DFT results

Task: estimate the HSE06 result for Al6Mg4O12Te (space group I-43m, cubic).
Answer: theoretical least direct gap 4.53 eV

Task: estimate the r²SCAN result for HfTeO5 (space group P21/c).
Answer: theoretical least direct gap 3.03 eV

Q: What does HSE06 give for Cr3In2O8 (space group C2/m, monoclinic)?
A: The theoretical least direct gap is 0.87 eV.

Task: estimate the HSE06 result for kesterite-type ZnCu2GeS4.
Answer: theoretical least direct gap 1.91 eV
In the lab, it shows a band gap of 2.25 eV (single crystal, spectroscopic ellipsometry at room temperature).

Task: estimate the HSE06 result for RhLaTeO6 (space group P-31c, trigonal).
Answer: theoretical least direct gap 4.21 eV, theoretical band gap with spin-orbit coupling 4.14 eV, density 6.32 g/cm³ and energy above competing phases -57 meV/atom

Task: estimate the HSE06 result for Zn2SnGeN4 (space group Pc).
Answer: theoretical least direct gap 2.18 eV

Task: estimate the HSE06 result for ScAsO3 (space group R3m, rhombohedral).
Answer: theoretical least direct gap 5.78 eV

Q: What does HSE06 give for B3 BeTe?
A: The theoretical least direct gap is 4.48 eV.
Measurements on it find a smallest direct gap of 4.1 eV (298 K).

Task: estimate the HSE06 result for Al2ZnGeN4 (space group Pc, monoclinic).
Answer: theoretical least direct gap 4.28 eV and theoretical band gap with spin-orbit coupling 4.28 eV

Task: estimate the HSE06 result for ZnBeS2 (space group R3m).
Answer: theoretical least direct gap 4.49 eV

Q: What does HSE06 give for BaRbPS4 (space group Pnma, orthorhombic)?
A: The theoretical least direct gap is 3.55 eV, the theoretical band gap with spin-orbit coupling is 3.54 eV, the density is 3.10 g/cm³ and the energy above competing phases is -37 meV/atom.

Q: What does HSE06 give for InZn2AgTe4 (space group I-42m, tetragonal)?
A: The theoretical least direct gap is 1.47 eV.

Task: estimate the HSE06 result for InGa2AlO6 (space group C2/c).
Answer: theoretical least direct gap 3.88 eV

Task: estimate the HSE06 result for AlSmSrO4 (space group I4mm, tetragonal) (remark: 4f levels left out).
Answer: theoretical least direct gap 5.21 eV

Task: estimate the HSE06 result for In2TeS4 (space group I4/m, tetragonal).
Answer: theoretical least direct gap 2.63 eV and theoretical band gap with spin-orbit coupling 2.44 eV

Task: estimate the HSE06 result for In4CdSb4Se (space group R3m, rhombohedral).
Answer: theoretical least direct gap 0.24 eV and theoretical band gap with spin-orbit coupling 0.00 eV